Compound, Space group, System, Method, Remark, Result, lab value
LaYTa2O8, C2, -0.75% biaxial strain in the (001) plane, DFT (PBE), -, "E(ε) − E(0) 0.826 meV/atom; average in-plane normal stress (+ tensile, − compressive) -1.379 GPa", -
Co7Fe3, P3m1, -, PET-OMat-S (machine-learned potential), without LO-TO splitting, highest optical phonon frequency at Γ 267 1/cm, -
C2 Ge2 Si3 Sn1, P3m1, -, PET-OMat-S (machine-learned potential), without LO-TO splitting, highest optical phonon frequency at Γ 705 1/cm, -
Cr1 Sb2 Zr5, I4/mcm, -, DFT (PBE), -, max. atomic spin moment ms 0.000 μ_B, -
Mg1 O3 Ti1, R3m, -, rigid-ion Morse (force field), -, mean atomic volume 11.4 Å3/atom, Mg1 O3 Ti1 (R-3): volume = 10.25 Å³/atom (diffraction)
Re2 S1 Se2 Te1, P3m1, -, r2SCAN meta-GGA, -, net spin moment 0.08 μB/atom, -
NbRh3, Pm-3m, -, DFT (PBE), -, "near-Fermi-level density of states (DOS, window half-width ≈ 0.2 eV) 0.591 states/eV per atom; avg. Fermi velocity vF 5.092 10⁵ m/s; G_Hill 149.3 GPa; Young's modulus E in the Hill approximation 374.4 GPa; C11 401.5 GPa; C12 179.7 GPa", -
Cr3 Ir2 Mn3, P-6m2, -, SevenNet-l3i5 (machine-learned potential), -, mean atomic volume 12.1 Å3/atom, -
P2 Si1 Zn1, Pmn2₁, -, PET-MAD-S 1.6 (machine-learned potential), -, ΔE vs. I-42d order 75.11 meV/atom, -
Co6 Ni1 Pt1, P-6m2, -, r2SCAN meta-GGA, -, net spin moment 1.49 μB/atom, -
Li4CaN2, I41/amd, -2.4% biaxial strain in the (001) plane, PBE+D3(BJ), -, computed electronic band gap 1.46 eV, -
C6 Nb2 Ta1 Ti3, P-6m2, -, optB88-vdW, -, "near-Fermi-level density of states (DOS, window half-width ≈ 0.4 eV) 0.432 states/eV per atom", -
Au1 Cs3 Te1, P6₃/mmc, at a pressure of 4 GPa, HSE06@PBE, -, computed electronic band gap 0.85 eV, -
Ge1 Si1, P3m1, +0.75% (0001) biaxial strain, GW (G₀W₀@PBEsol), -, computed electronic band gap 0.83 eV, "Si0.5Ge0.5 (alloy, amorphous): optical gap = 1.43 eV (film, hydrogenated a-Si,Ge:H, about 50 at.% Ge, magnetron sputtered, Tauc plot)"
Si1 Ti1, Cmmm, under uniaxial strain of +1% in the [100] direction, DFT (PBEsol), -, "near-Fermi-level density of states (DOS, window half-width ≈ 0.2 eV) 0.533 states/eV per atom; E(ε) − E(0) 0.417 meV/atom; axial stress under uniaxial loading (tensile positive) 1.185 GPa", -
InGa2N2As, P3m1, -, MACE-MPA-0 (machine-learned potential), -, G_Hill 37.72 GPa; Young's modulus E in the Hill approximation 99.01 GPa; C11 139.9 GPa; C12 60.24 GPa; C13 58.22 GPa; C33 160.5 GPa, -
anatase HfO2, I41/amd, -, vdW-DF-C09, -, mean atomic volume 13.9 Å3/atom, HfO2 (P21/c): volume = 11.53 Å³/atom (diffraction)
cubic double perovskite Sr₂CrReO₆, -, "(110) biaxial strain, ε∥ = +2.4%, ε⊥ = 0", SevenNet-0 (machine-learned potential), -, "E(ε) − E(0) 12.95 meV/atom; average in-plane normal stress (+ tensile, − compressive) 6.664 GPa", -
Al2 Ba1 O6 Sn1, P4/mmm, -, BLYP, doubtful: it includes the strain energy of another functional's geometry, formation energy -2.43 eV/atom, -
As2 Ga3 P1, Imm2, -, B3LYP, -, computed electronic band gap 2.00 eV, -
Ga1 N2 Sc1, R-3m, -, DFT (PBE), -, computed lowest direct band-gap energy E_dir 2.699 eV, -
cubic antiperovskite Na₃OCl, -, -2% (111) biaxial strain, PET-OMAD-S (machine-learned potential), -, mean atomic volume 17.6 Å3/atom, unstrained Na3OCl (Pm-3m): volume = 18.18 Å³/atom (diffraction)
Ge1 N8 Si5, Pm, -1.5% (001) biaxial strain, HSE06@PBE, -, computed electronic band gap 5.72 eV, -
TiAl3-type NbGa₃, -, -, DFT (PBE), without LO-TO splitting, highest optical phonon frequency at Γ 240 1/cm, -